Formula & Symmetry & System & measured & Theory & Remark & Result \\
\hline
Cu2InGaO4 & P-3m1 & - & - & PBE & - & elastic tensor component C$_{33}$ 368.8 GPa; elastic tensor component C$_{44}$ 23.65 GPa; Poisson's ratio (Hill) 0.355; v$_L$ (polycrystal) 5.525 km/s; polycrystalline transverse sound velocity 2.617 km/s; Debye temperature from elastic wave velocities 374.7 K \\
ordered Hg$_{0.25}$Zn$_{0.75}$S$_{0.5}$Te$_{0.5}$ & #156 & -1% biaxial strain in the (0001) plane & - & PET-OMAD-S (machine-learned potential) & - & cell volume per atom 24.5 Å³ per atom \\
Sn$_4$Ge$_3$C & #215 & - & - & PET-MAD-S 1.6 (machine-learned potential) & - & E$_{form}$ 0.33 eV/atom \\
CuAu-type Ga$_{0.5}$In$_{0.5}$As & - & -0.5% biaxial strain in the (001) plane & - & PET-OMat-S (machine-learned potential) & - & lowest zone-center optical phonon frequency (negative if imaginary) 51.99 cm^-1 \\
BaHfO$_2$S & #99 & - & - & PBE & - & mass per unit volume 6.269 g/cc; mean nearest-neighbor separation 2.288 Å; lattice parameter a 4.040 Å; cell length c 6.166 Å; mean bond length between the Hf site and its 3 nearest neighbours 2.092 Å \\
ordered In$_{0.2}$Ga$_{0.4}$Al$_{0.4}$As & #8 & +1% biaxial strain in the (001) plane & - & PET-OMAD-S (machine-learned potential) & - & cell volume per atom 24.1 Å³ per atom \\
sodium hydrogen difluoride & #166 & -1.2% uniaxial strain along [0001] & unstrained NaHF2 (R-3m): a = 3.468, c = 13.76 Å (298 K, X-ray powder diffraction with a tungsten internal standard), density 2.14 g/cm³ & PBEsol & - & lattice parameter a 3.507 Å; cell length c 13.61 Å; mass per unit volume 2.130 g/cc; mean nearest-neighbor separation 1.436 Å; distance from sodium to the closest atom in its first coordination shell 2.317 Å; maximum distance from Na to its first-shell neighbors 2.317 Å \\
HfVTi$_2$O$_8$ & #65 & +1.6% uniaxial strain along [100], other dimensions held & - & vdW-DF-C09 & - & calculated energy band gap 0.00 eV \\
SrBeTiPb$_2$ & #129 & - & - & PBE & doubtful & electronic DOS in a window of about ±0.2 eV centered on the Fermi energy 0.579 states/eV per atom; maximum atom-resolved spin moment 1.089 μ_B \\
lutetia & #148 & - & Lu2O3 (Ia-3): density 9.4 g/cm³ (powder) & PBE & - & mass per unit volume 8.935 g/cc; mean nearest-neighbor separation 2.193 Å \\
NbWCN & #51 & - & - & r2SCAN & - & maximum distance from W to its first-shell neighbors 2.227 Å \\
GaN & - & sheet & - & r2SCAN & - & electron affinity 2.83 eV \\
rubidium auride & #221 & -1.5% biaxial strain in the (001) plane & unstrained RbAu (Pm-3m): volume 34.64 Å³/atom (diffraction) & PBE & - & cell volume per atom 36.3 Å³ per atom \\
NaLiTi2O4 & C2/m & - & - & LDA & - & calculated energy band gap 0.00 eV \\
ordered Si$_{0.5}$Ge$_{0.5}$ & #8 & +2% biaxial strain in the (001) plane & - & Tersoff (force field) & - & total energy per atom referenced to zero strain 9.763 meV/atom; average in-plane stress (σ$_{xx}$ + σ$_{yy}$)/2 (tensile > 0) 3.562 GPa \\
lithium gallium oxide & #156 & - & LiGaO2 (Pna21): band gap 5.2 eV & WC & - & calculated smallest direct gap 0.700 eV \\